{"compound": "ordered Ta0.75Nb0.25C", "space_group": "P4/mmm, no. 123", "method": "GGA-PBEsol", "formation energy from the elements [eV per atom]": -0.68}
{"compound": "AlB2-type scandium diboride", "system": "at 15 GPa", "method": "PET-OMAD-S (machine-learned potential)", "mean atomic volume [Å³ per atom]": 9.1, "experimental value": "ScB2 (P6/mmm) at ambient pressure: volume = 10.08 Å³/atom (diffraction)"}
{"compound": "cesium hexachlorogermanate", "space_group": "Fm-3m, no. 225", "method": "GGA-PBEsol", "remark": "doubtful", "hole effective mass mh* harmonically averaged over directions [m_e]": 1.889}
{"compound": "zinc blende indium phosphide", "system": "+0.75% biaxial strain in the (111) plane", "method": "GFN1-xTB (tight binding)", "ΔE vs. the undeformed cell [meV/atom]": 1.122, "half-trace of the in-plane stress tensor (compression negative) [GPa]": 0.896}
{"compound": "copper", "space_group": "Fm-3m, no. 225", "system": "+1.6% biaxial strain in the (001) plane, other dimensions held", "method": "GGA-PBEsol", "basal-plane ρλ [10⁻¹⁶ Ω m²]": 6.639, "ρλ along the c-axis [10⁻¹⁶ Ω m²]": 6.695, "ΔE vs. the undeformed cell [meV/atom]": 5.981, "half-trace of the in-plane stress tensor (compression negative) [GPa]": 5.087}
{"compound": "Heusler LiNi2Sn", "method": "LDA", "electronic DOS in a window of about ±0.2 eV centered on the Fermi energy [states/eV per atom]": 0.569, "average vF [10⁵ m/s]": 5.664}
{"compound": "rutile-type magnesium hydride", "system": "at 7.5 GPa", "method": "HSE06@PBE", "computed Eg [eV]": 4.87}
{"compound": "TaSiC2", "space_group": "P3m1, no. 156", "method": "GGA-PBEsol", "Debye temperature from elastic constants [K]": 513.0}
{"compound": "γ-TiAl", "space_group": "P4/mmm", "method": "GGA-PBEsol", "unit-cell parameter a [Å]": 2.794, "cell parameter along the c axis [Å]": 4.041, "theoretical density [g/cm³]": 3.939, "average nearest-neighbor distance ⟨dNN⟩ [Å]": 2.794, "minimum first-shell distance around Al [Å]": 2.794, "largest Al–ligand distance in the first coordination shell [Å]": 2.826, "experimental value": "TiAl (tetragonal P4/mmm): a = 2.826, c = 4.074 Å (phase in multiphase Dy-doped Ti-Al alloy, XRD Rietveld refinement); TiAl (γ, P4/mmm): density = 3.83 g/cm³"}
{"compound": "LiMgAgSn", "space_group": "F-43m", "method": "LDA", "electronic DOS in a window of about ±0.2 eV centered on the Fermi energy [states/eV per atom]": 0.175, "average vF [10⁵ m/s]": 8.858, "Voigt–Reuss–Hill shear modulus [GPa]": 20.94, "modulus of elasticity (Hill average) [GPa]": 56.81, "second-order elastic constant C11 [GPa]": 71.97, "second-order elastic constant C12 [GPa]": 62.98}
{"compound": "marcasite iron(II) disulfide", "space_group": "Pnnm, no. 58", "method": "GW (G₀W₀@PBE)", "computed minimum direct band gap [eV]": 1.123}
{"compound": "ordered In0.5Al0.5P", "space_group": "P3m1, no. 156", "system": "-0.8% biaxial strain in the (0001) plane", "method": "GGA-PBEsol", "hole effective mass mh* harmonically averaged over directions [m_e]": 0.295, "Voigt–Reuss–Hill shear modulus [GPa]": 37.06, "modulus of elasticity (Hill average) [GPa]": 96.18, "second-order elastic constant C11 [GPa]": 132.8, "second-order elastic constant C12 [GPa]": 57.56}
{"compound": "B3 beryllium sulfide", "system": "+2.4% uniaxial strain along [111]", "method": "GGA-PBEsol", "remark": "without LO-TO splitting", "maximum zone-center phonon frequency (no LO-TO splitting) [1/cm]": 572}
{"compound": "TaAgCuAl", "space_group": "P4mm, no. 99", "method": "GGA-PBEsol", "second-order elastic constant C13 [GPa]": 125.4, "second-order elastic constant C33 [GPa]": 190.6, "second-order elastic constant C44 [GPa]": 105.4, "polarization-averaged intraband plasma energy [eV]": 4.816, "Drude plasma frequency for light polarized in the basal plane [eV]": 5.208, "bare c-axis plasma frequency ωp,c [eV]": 3.915}
{"compound": "hcp Ag", "space_group": "P63/mmc", "system": "at 3 GPa", "method": "LDA", "frequency of the lowest Γ-point optical mode (negative values denote imaginary frequencies) [1/cm]": 83.38}
{"compound": "TaRhCo2", "space_group": "P4/mmm", "method": "GGA-PBE", "electronic DOS in a window of about ±0.2 eV centered on the Fermi energy [states/eV per atom]": 0.877, "average vF [10⁵ m/s]": 2.930, "Voigt–Reuss–Hill shear modulus [GPa]": 139.2, "modulus of elasticity (Hill average) [GPa]": 352.3, "second-order elastic constant C11 [GPa]": 387.9, "second-order elastic constant C12 [GPa]": 199.8}